DFT results

Task: estimate the DFT (LDA) result for Tl₂HI (space group P4/mmm, #123) (at 1 GPa).
Answer: density of electronic states g(E) within roughly 0.2 eV on either side of the Fermi level 0.099 states/eV per atom

Task: estimate the DFT-PBEsol result for MoCoSi (space group F-43m).
Answer: density of electronic states g(E) within roughly 0.2 eV on either side of the Fermi level 1.538 states/eV per atom, Fermi-surface average of vF 1.774 10⁵ m/s and maximum site-projected spin moment 0.000 Bohr magnetons

Q: What does DFT (r2SCAN) give for calcite-type vanadium borate (no spin)?
A: The density of electronic states g(E) within roughly 0.2 eV on either side of the Fermi level is 1.396 states/eV per atom.

Q: What does RPBE give for LaIrSi₃ (space group I4mm, #107)?
A: The density of electronic states g(E) within roughly 0.2 eV on either side of the Fermi level is 0.335 states/eV per atom.

Q: What does DFT-PBE give for Ti₄NbN₅ (space group I4/m, #87)?
A: The density of electronic states g(E) within roughly 0.2 eV on either side of the Fermi level is 0.396 states/eV per atom.

Q: What does DFT (r2SCAN) give for CoFe (space group Pm3̄m, #221) (remark: doubtful)?
A: The density of electronic states g(E) within roughly 0.2 eV on either side of the Fermi level is 3.169 states/eV per atom and the Fermi-surface average of vF is 1.682 10⁵ m/s.

Task: estimate the DFT (LDA) result for indium (space group Im3̄m, #229).
Answer: density of electronic states g(E) within roughly 0.2 eV on either side of the Fermi level 0.454 states/eV per atom, Fermi-surface average of vF 15.23 10⁵ m/s, C11 46.40 GPa, C12 49.74 GPa and C44 11.05 GPa

Q: What does PBE+D3(BJ) give for MoReSe₄ (space group P6̄m2, #187)?
A: The density of electronic states g(E) within roughly 0.2 eV on either side of the Fermi level is 0.550 states/eV per atom.

Task: estimate the DFT-PBEsol result for AuCuSb (space group Pmm2) (-1% biaxial strain in the (001) plane).
Answer: density of electronic states g(E) within roughly 0.2 eV on either side of the Fermi level 0.376 states/eV per atom, E_strained − E_unstrained 0.715 meV atom⁻¹ and ⟨σ∥⟩ (tension positive) -0.525 GPa

Task: estimate the SCAN result for CsMn2P2 (space group I4/mmm).
Answer: density of electronic states g(E) within roughly 0.2 eV on either side of the Fermi level 0.489 states/eV per atom, spin polarization ratio near the Fermi energy -51.16 % and maximum site-projected spin moment 2.175 Bohr magnetons
In experiments on CsMn2P2 (I4/mmm), the ordered moment is 2.94 μB (for Mn, at 3.5 K, by neutron diffraction, on a powder).

Task: estimate the DFT-PBE result for a sheet of LaBr2.
Answer: density of electronic states g(E) within roughly 0.2 eV on either side of the Fermi level 1.522 states/eV per atom

Q: What does DFT (r2SCAN) give for Mn₂PtPdNi₄ (space group Pmmm, #47)?
A: The density of electronic states g(E) within roughly 0.2 eV on either side of the Fermi level is 0.503 states/eV per atom, the spin polarization ratio near the Fermi energy is -22.18 % and the maximum site-projected spin moment is 3.750 Bohr magnetons.